First-principles data

When MnNBr in Cmmm (at 6 GPa) is calculated with r2SCAN, the mean density of states in a window of roughly ±0.2 eV centred on E_F is 0.239 states/eV per atom, the near-E_F spin polarization is 95.25 % and the largest on-site spin moment is 3.213 Bohr magnetons.
We ran PBE on Ge7Si3 in R3m (remark: doubtful) and found that its electron effective mass m* is 0.13 m₀.
We ran PET-MAD-S 1.6+D3(BJ) (machine-learned potential) on BiCuSbCl in #156 and found that its frequency of the lowest Γ-point optical mode (negative values denote imaginary frequencies) is 41.90 cm⁻¹.
We ran HSE06@PBE on AlGaO3 in #161 (biaxially strained by +1% in the (0001) plane) and found that its calculated band gap is 5.8 eV. Measurements on AlGaO3 (alloy, R-3c) find a band gap of 6.45 eV (film, XPS energy-loss onset).
We ran r2SCAN on RuTiO4 in #113 and found that its atomic volume is 10 Å³ per atom.
We ran PBE on cubic ZrC (remark: without LO-TO splitting) and found that its maximum zone-center phonon frequency (no LO-TO splitting) is 418 cm⁻¹. In experiments on it, the zone-centre TO phonon is 13 THz (zone-centre optical mode, TO and LO not distinguished).
When B2 TiRu in Pm-3m (+1% uniaxial strain along [001]) is calculated with PBEsol, the atomic volume is 14 Å³ per atom. As measured, unstrained TiRu (Pm-3m) has a volume of 14.42 Å³/atom (diffraction).
We ran LDA on SnCdGe2O7 in #5 (-1% uniaxial deformation along [100]) and found that its electron effective mass m* is 0.24 m₀.
We ran r2SCAN on NiPtCoFe5 in #123 and found that its net magnetic moment μ is 2.1 μB per atom.
When Zn4Mg2Se3Te3 in #156 is calculated with PBE, the directionally averaged hole effective mass (harmonic mean) is 0.284 m₀.
We ran LDA on a two-dimensional structure of CdSeMoO6 (strained +1% along both in-plane axes) and found that its E_vac − E_CBM is 5.6 eV.
When tausonite (TiSrO3) (+1% uniaxial deformation along [110]) is calculated with rSCAN, the atomic volume is 12 Å³ per atom. In experiments on unstrained TiSrO3 (Pm-3m), the volume is 11.91 Å³/atom (diffraction).
We ran MACE-MPA-0 (machine-learned potential) on Rh2YSi2 in #139 and found that its frequency of the lowest Γ-point optical mode (negative values denote imaginary frequencies) is 125.5 cm⁻¹.
We ran PBEsol on PtCo2Fe in #47 and found that its net magnetic moment μ is 1.6 μB per atom.
When β-Si3N4 in P63/m (started as P63) is calculated with PW91 (remark: doubtful: it includes the strain energy of another functional's geometry), the heat of formation is -1.0 eV atom⁻¹. As measured, it has a formation enthalpy of -828 kJ/mol (powder, 298.15 K, fluorine combustion calorimetry).
We ran PBE+D3(BJ) on rhombohedral Sb2Se3 and found that its heat of formation is -0.3 eV atom⁻¹. In experiments on Sb2Se3 (phase not stated), the formation enthalpy is -133 kJ/mol (298.15 K, derived from enthalpy of mixing at 935 K, liquid mixing calorimetry).